Computed values

At the r²SCAN level, IrRu₂Sc₃ in P4/mmm shows an interband ε2 (3 eV) of 12 and an interband ε2 (5 eV) of 14. According to r2SCAN+U, 12R-Ba₄CeMn₃O₁₂ has a theoretical band gap of 2.5 eV. At the r2SCAN shifted to the HSE06 gap level, In₂MnO₈Pu in Cmmm shows a refractive index at 589 nm (along a) of 2.69, a refractive index at 589 nm (along b) of 2.50 and a refractive index at 589 nm (along c) of 3.11. At the r2SCAN+rVV10 level, ZnBi in P63/mmc shows a width of hyperbolic range of 0.00 eV and a mean interband ε2 from 800 to 2500 nm of 29. At the r²SCAN level, BP₂Ru₂Sr₂ in C2/m shows an elastic constant (C11) of 186 GPa, an elastic constant (C12) of 54.2 GPa, an elastic constant (C13) of 44.6 GPa, an elastic constant (C22) of 180 GPa, an elastic constant (C23) of 54.0 GPa and an elastic constant (C33) of 118 GPa. At the r²SCAN level, Fe₄GaIr₅ in P4/mmm shows a formation energy of -0.2 eV/atom. According to r2SCAN shifted to the HSE06 gap, Ca₂CeHfP₄ in P2/m has a theoretical onset above band gap of 0.38 eV, an onset of direct absorption at 10 per μm of 1.18 eV, a direct absorption at 589 nm of 43 per μm and an efficiency of an ideal solar cell 0.5 μm thick by direct absorption of 10.0 %. According to r²SCAN, silica in P6₂22 has an electrons per atom (filled shells, Si 3p) of 0.9, a band centre from the valence band top (filled shells, Si 3p) of -4.65 eV, an electrons per atom (filled shells, O 2p) of 5.2 and a band centre from the valence band top (filled shells, O 2p) of -2.77 eV. According to r2SCAN+U+rVV10, F₆InSnV in P1 has an elastic constant (C45) of -1.0 GPa, an elastic constant (C46) of 0.6 GPa and an elastic constant (C56) of 2.1 GPa. According to r²SCAN, Mo₂Nb₆Ti in C2/m has a reflectance (450 nm) of 58 %, a reflectance (550 nm) of 58 %, a reflectance (633 nm) of 60 % and a reflectance (650 nm) of 61 %. According to r²SCAN, Ag₂BiLaO₂S₂ in P4mm has a mean Bader charge (Ag) of 0.32 e, a mean Bader charge (La) of 2.07 e, a mean Bader charge (Bi) of 1.85 e, a mean Bader charge (O) of -1.29 e and a mean Bader charge (S) of -1.00 e. According to r²SCAN, GaPt₃Ti in C2/c has a nearest neighbours (Pt–Ga) of 2.62 Å and a nearest neighbours (Ti–Pt) of 2.63 Å. According to r2SCAN+rVV10, AgAsNa₂S₄ in I4̄ has a formation energy of -0.6 eV/atom. According to r²SCAN, AlC₂SeTi₄ in P6̄m2 (remark: metallic, and in good metals electrons carry most of the heat) has an electronic thermal conductivity by Wiedemann Franz at 300 K of 42 W/(m K), a bulk over shear modulus of 1.23, a longitudinal sound speed of 8.13 km/s, a transverse sound speed of 5.07 km/s, a mean sound speed of 5.59 km/s, a Debye temperature of 696 K and a minimum lattice thermal conductivity of 1.8 W/(m K). According to r²SCAN, AgCa₂ScSe₄ in P2/m has a r2SCAN gap without the coupling of 0.70 eV. At the r²SCAN level, IrNiS₄V in Imma shows a mean Bader charge (Ni) of 0.65 e, a mean Bader charge (Ir) of 0.61 e, a mean Bader charge (V) of 1.52 e and a mean Bader charge (S) of -0.70 e. At the r²SCAN level, CrLaOS₂ in Pnma shows a magnetisation of 0.40 T. At the r2SCAN+U level, sodium iron trifluoride in Cmcm shows a gap slope with pressure of 34.3 meV/GPa, a theoretical gap slope with log volume of -2.31 eV, a log moment slope with log volume of 0.02 and a hydrostatic bulk modulus of 67.5 GPa. At the r2SCAN + spin-orbit coupling level, TeSe4 in Cc shows a valence spin splitting of 68 meV, a valence spin splitting coefficient α of 0.46 eV Å and a conduction spin splitting of 88 meV. According to r2SCAN+rVV10, F₄GeZn in P1̄ has a field gradient Vzz (Ge) of -17.4 ×10²¹ V/m², a field gradient's asymmetry (Ge) of 0.27, a quadrupole coupling size (Ge) of 82.6 MHz and a highest NQR line (Ge) of 13.7 MHz. According to r²SCAN, Al₄NiSc₂Si₂ in I4/mmm has a nearest neighbours (Ni–Al) of 2.39 Å, a nearest neighbours (Al–Si) of 2.66 Å and a nearest neighbours (Sc–Si) of 2.71 Å. According to r²SCAN, La3NiSn3Ge2 in P-62m has a mean Bader basin volume (La) of 23.4 Å³, a mean Bader basin volume (Ni) of 16.6 Å³, a mean Bader basin volume (Sn) of 27.1 Å³ and a mean Bader basin volume (Ge) of 27.5 Å³. According to r²SCAN, Pt2PdIn in P21/m has an interband ε2 (3 eV) of 11 and an interband ε2 (5 eV) of 6.1. According to r²SCAN, B₂CoIrSr in I4̄m2 has a mean Bader charge (Sr) of 1.41 e, a mean Bader charge (Co) of 0.05 e, a mean Bader charge (Ir) of -0.94 e and a mean Bader charge (B) of -0.25 e. At the r²SCAN level, CuZnSi4O10 in P4/ncc shows a hole mass (in the ab plane) of 14 m_e. According to r²SCAN, the 155Gd nuclear gamma resonance (NGR) spectrum of GdSiTa in P4/nmm has an isomer shift against a source in SmPd3 (Gd) of 0.41 mm/s, a quadrupole coupling (Gd) of -3.54 mm/s, a field gradient Vzz (Gd) of -8.04 ×10²¹ V/m² and a field gradient's asymmetry (Gd) of 0.00. At the r²SCAN level, LiLa2ReO6 in P21/c shows a mean field temperature of 24 K and a Curie Weiss temperature of 0.27 K. When it is measured, the Curie-Weiss temperature is -204 K. According to r²SCAN, Pd8GeSb2 in C2/m has a quadrupole coupling size (Sb) of 47.4 MHz and a highest NQR line (Sb) of 13.7 MHz. According to r²SCAN, Ge₃S₁₂Y₄ in R3c has an electron mass (in the ab plane) of 5.1 m_e and an electron mass (along c) of 2.2 m_e. At the r²SCAN level, CoCrGaNi in F4̄3m shows a site moments (Cr) of 2.43 μB, a site moments (Co) of 1.17 μB, a site moments (Ni) of 0.53 μB and a site moments (Ga) of -0.06 μB. At the r2SCAN+rVV10 level, MnP₂Rb₂S₆ in P2₁/c shows a mean Bader charge (Rb) of 0.85 e, a mean Bader charge (Mn) of 1.28 e, a mean Bader charge (P) of 1.38 e and a mean Bader charge (S) of -0.96 e. According to r²SCAN, CaGa₂Rh₄Si in R3̄m has a states at the Fermi level per eV per atom of its element (Ca 3d) of 0.13, a states at the Fermi level per eV per atom of its element (Rh 4d) of 0.27, a states at the Fermi level per eV per atom of its element (Ga 4s) of 0.030, a states at the Fermi level per eV per atom of its element (Ga 4p) of 0.34 and a states at the Fermi level per eV per atom of its element (Si 3p) of 0.13.